When InAlO3 [R3c] is calculated with r2SCAN meta-GGA (remark: doubtful: it includes the strain energy of another functional's geometry), the formation energy from the elements is -2.56 eV atom⁻¹.

When neutral interstitial Ca in CaKCO3F [P-6m2] (supercell of 28 atoms) is calculated with GGA-PBE, the computed widest band gap in the vicinity of the Fermi level is 2.492 eV and the computed HOMO-LUMO gap is 1.622 eV.

When the (010) surface of ScInN2 [Pmmn] (6.9 Å film) is calculated with rev-vdW-DF2, the electron affinity χ is 3.13 eV.

When ordered W0.5Mo0.5Se0.5S1.5 [P3m1] is calculated with LDA (VWN) (remark: doubtful: it includes the strain energy of another functional's geometry), the excess enthalpy over a mechanical mixture of P-6m2 WMoSe4 and P-6m2 WMoS4 is -1.546 meV per atom.

We ran r2SCAN meta-GGA on rock-salt zirconium nitride and found that its cell volume per atom is 12.1 Å^3/atom. Measurements on it find a volume of 11.99 Å³/atom (diffraction).

When Fe substituting for Ni in beta1-NiZn [P4/mmm] (6.25% Fe) is calculated with GGA-PBEsol, the lattice parameter along the a axis is 2.671 Å, the c is 3.235 Å, the avg. dopant–NN distance (12 neighbors) is 2.554 Å and the volumetric strain based on volume per atom is 0.351 %.

When the (11-20) facet of MgBeO2 [P3m1] (thickness t = 6.1 Å) is calculated with HSE06@PBE, the electron affinity χ is 1.86 eV.

When MgSiO3 [R3c] is calculated with PBE0, the computed widest band gap in the vicinity of the Fermi level is 8.276 eV and the computed HOMO-LUMO gap is 8.276 eV. When MgSiO3 (enstatite, Pbca) is measured, the band gap is 8.8 eV (300 K, normal-incidence specular reflectance).

When InSc2Y3P6 [P3m1] is calculated with r2SCAN+D3(BJ)-ATM, the electronic density of states near the Fermi level (within about 0.4 eV) is 0.115 states/eV per atom.

We ran r2SCAN meta-GGA on a neutral H interstitial in SnPbSc2O6 [R3] (30-atom host supercell, chemical potentials taken from the elemental phases) (remark: doubtful: it includes the strain energy of another functional's geometry) and found that its formation energy E_f is 1.48 eV.

We ran HSE06 hybrid DFT on magnesium metagermanate (MgGeO3) [R32] and found that its computed bandgap energy is 4.81 eV. Measurements on MgGeO3 (Pbca) find an optical gap of 5.68 eV (polycrystal, 295 K, diffuse reflectance).

When the (110) surface of rock-salt ScN [Fm-3m] (11.2 Å film) is calculated with GGA-PBE, the surface energy per unit area is 2.72 J/m².